DFT results

Calculations on Al4Ta3C6 [R-3m] with DFT-PBEsol yield an elastic stiffness constant C33 of 428.6 GPa and an elastic stiffness constant C44 of 147.1 GPa.
In the lab, Sn (I41/amd) shows a Poisson's ratio of 0.33 (293 K, annealed), a Knoop hardness of 6.8 kgf/mm² (10 g load, mechanically polished), a longitudinal speed of sound of 3.32 km/s (298 K) and a transverse speed of sound of 1.67 km/s (polycrystal, 295 K). Calculations on hexagonal diamond tin with DFT-PBE yield an elastic stiffness constant C33 of 75.49 GPa, an elastic stiffness constant C44 of 17.60 GPa, a Voigt-Reuss-Hill Poisson ratio ν_VRH of 0.243, an empirically predicted hardness HV of 3.228 GPa, a polycrystalline P-wave velocity of 3.453 km s⁻¹ and a polycrystalline transverse sound velocity of 2.011 km s⁻¹.
When ZnSe (F-43m) is measured, the longitudinal speed of sound is 4.58 km/s, the transverse speed of sound is 2.46 km/s and the Debye temperature is 273 K (from elastic constants, from measured elastic constants). When ZnSe (sphalerite, F-43m) is measured, the Poisson's ratio is 0.28 (CVD material). Calculations on hexagonal zinc selenide with DFT-PBE yield an elastic stiffness constant C33 of 111.7 GPa, an elastic stiffness constant C44 of 22.61 GPa, a Voigt-Reuss-Hill Poisson ratio ν_VRH of 0.296, a polycrystalline P-wave velocity of 4.275 km s⁻¹, a polycrystalline transverse sound velocity of 2.303 km s⁻¹ and a Debye temperature (elastic) of 266.6 K.
With DFT-PBEsol, we obtain for Ti2SnBaO6 [P4/mmm] an elastic stiffness constant C33 of 321.3 GPa, an elastic stiffness constant C44 of 90.78 GPa, a Voigt-Reuss-Hill Poisson ratio ν_VRH of 0.276, a polycrystalline P-wave velocity of 7.184 km s⁻¹, a polycrystalline transverse sound velocity of 3.994 km s⁻¹ and a Debye temperature (elastic) of 575.1 K.
With GFN1-xTB (tight binding), we obtain for W2S3Se [P3m1] an elastic stiffness constant C33 of 83.99 GPa, an elastic stiffness constant C44 of 13.99 GPa and a Voigt-Reuss-Hill Poisson ratio ν_VRH of 0.242.
With DFT-PBEsol, we obtain for In2ZnNi [P-3m1] an elastic stiffness constant C33 of 152.6 GPa, an elastic stiffness constant C44 of 22.68 GPa, a Voigt-Reuss-Hill Poisson ratio ν_VRH of 0.359, a polycrystalline P-wave velocity of 3.737 km s⁻¹, a polycrystalline transverse sound velocity of 1.754 km s⁻¹ and a Debye temperature (elastic) of 221.3 K.
With DFT (LDA), we obtain for AlInSb2 [P3m1] an elastic stiffness constant C33 of 98.65 GPa, an elastic stiffness constant C44 of 23.53 GPa, a Voigt-Reuss-Hill Poisson ratio ν_VRH of 0.282, an empirically predicted hardness HV of 4.029 GPa, a polycrystalline P-wave velocity of 4.135 km s⁻¹ and a polycrystalline transverse sound velocity of 2.279 km s⁻¹.
Calculations on Sc3GaO6 [R-3] with DFT-PBE yield an elastic stiffness constant C33 of 195.2 GPa, an elastic stiffness constant C44 of 63.66 GPa, a Voigt-Reuss-Hill Poisson ratio ν_VRH of 0.278, a polycrystalline P-wave velocity of 7.561 km s⁻¹, a polycrystalline transverse sound velocity of 4.195 km s⁻¹ and a Debye temperature (elastic) of 608.3 K.